orthorhombic TaVO5 (Pmn2_1, no. 31) was studied in revPBE (remark: doubtful: it includes the strain energy of another functional's geometry), where its heat of formation equals -2.46 eV per atom. NaCl-type gallium(III) nitride was studied in CHGNet 0.3.0+D3(BJ) (machine-learned potential), where its cell volume per atom equals 9.6 Å³ per atom. Experiment gives GaN (P63mc) a volume of 11.52 Å³/atom (diffraction).